Simulation summary

| Compound | Space group | System | Method | Result | measured |
|---|---|---|---|---|---|
| tetragonal Fe5Pt4Ni intermetallic | P4/mmm, tetragonal | +0.75% strain applied along the [001] axis | HSE06 | density of states within about 0.2 eV of the Fermi energy 0.358 states/eV per atom; DOS spin polarization near EF -41.86 %; maximum site-projected spin moment 3.530 Bohr magnetons; σ (uniaxial, tension positive) 1.450 GPa | - |
| hexagonal Sr2Ni4Mg3Zn3 intermetallic | P6/mmm, hexagonal | - | PET-OMat-S (machine-learned potential) | bulk modulus K 60 GPa | - |
| MgZn4SSe4 | R3m | - | vdW-DF2 | computed smallest direct gap 1.293 eV | - |
| Ta6Al7 | R-3m | - | optPBE-vdW | density of states within about 0.4 eV of the Fermi energy 0.608 states/eV per atom | - |
| In2Ga3Al3As8 | P3m1 | - | PET-OMat-S (machine-learned potential) | C44 28.51 GPa; Poisson's ratio (Voigt–Reuss–Hill average) 0.263; empirically predicted hardness HV 5.010 GPa; vL (polycrystal) 4.720 km/s; shear sound speed (polycrystalline) 2.678 km/s; Debye temperature from elastic constants 302.7 K | - |
| tetragonal Y2Cu4As5 (yttrium copper arsenide) | I4/mmm, tetragonal | - | PBEsol | density of states within about 0.4 eV of the Fermi energy 0.302 states/eV per atom; modulus of rigidity (Hill average) 47.59 GPa; Young's modulus (Voigt–Reuss–Hill average) 123.6 GPa; C11 175.1 GPa; C12 57.80 GPa; C13 80.79 GPa | - |
| monoclinic NbW2S3Te3 | Cm, monoclinic | +2.4% (100) biaxial strain | optB88-vdW | density of states within about 0.2 eV of the Fermi energy 0.369 states/eV per atom | - |
| monoclinic Sr2Bi2O7 (strontium bismuth oxide) | C2/m, monoclinic | - | r2SCAN | modulus of rigidity (Hill average) 17.63 GPa; Young's modulus (Voigt–Reuss–Hill average) 48.70 GPa; Poisson's ratio (Voigt–Reuss–Hill average) 0.381; vL (polycrystal) 4.100 km/s; shear sound speed (polycrystalline) 1.799 km/s | - |
| tetragonal Sn3SeTe2 | I4/mmm, tetragonal | - | PBEsol | E_f -0.32 eV atom⁻¹ | - |
| trigonal Ag5Al3 intermetallic | P3m1, trigonal | - | HSE06 | mean atomic volume 17.1 Å^3/atom | - |
| orthorhombic Pt3Pd2In intermetallic | Fddd, orthorhombic | at 10 GPa | LDA | density of states within about 0.4 eV of the Fermi energy 0.807 states/eV per atom | - |
| tetragonal LaAu2Li2 intermetallic | I4/mmm, tetragonal | +0.8% (001) biaxial strain | HSE06 | mean atomic volume 21.5 Å^3/atom | - |
| tetragonal Rh2CoAl4 intermetallic | P4/mmm, tetragonal | - | PBEsol | density of states within about 0.2 eV of the Fermi energy 0.477 states/eV per atom; modulus of rigidity (Hill average) 69.61 GPa; Young's modulus (Voigt–Reuss–Hill average) 183.4 GPa; C11 286.1 GPa; C12 87.59 GPa; C13 124.0 GPa | - |
| orthorhombic Cr2B | - | +1.5% strain applied along the [100] axis | r2SCAN | lattice constant a 4.252 Å; cell parameter along the b axis 7.264 Å; lattice parameter c 14.47 Å; calculated density 6.823 g/cc; mean NN distance 2.156 Å; shortest bond length from B to its first coordination sphere 2.104 Å | Cr2B (Fddd): a = 4.261, b = 7.402, c = 14.704 Å (powder, X-ray diffraction, on the paper's own axes); unstrained Cr2B (orthorhombic, Fddd): density 6.53 g/cm³ (calculated from the unit cell) |
| trigonal Ba3CaRu2S9 (barium calcium ruthenium sulfide) | P-3m1, trigonal | - | PBEsol+DMFT | long-time d-shell moment in the paramagnet (maximum over sites) 0.205 Bohr magnetons; highest instantaneous on-site magnetic moment of the d electrons 1.520 Bohr magnetons; quasiparticle mass enhancement factor m*/mb 1.070 | - |
| orthorhombic ZrSe3 (zirconium selenide) | Cmcm, orthorhombic | at 1 GPa | BEEF-vdW | mean atomic volume 25.1 Å^3/atom | ZrSe3 (P21/m) at ambient pressure: volume 23.89 Å³/atom (diffraction) |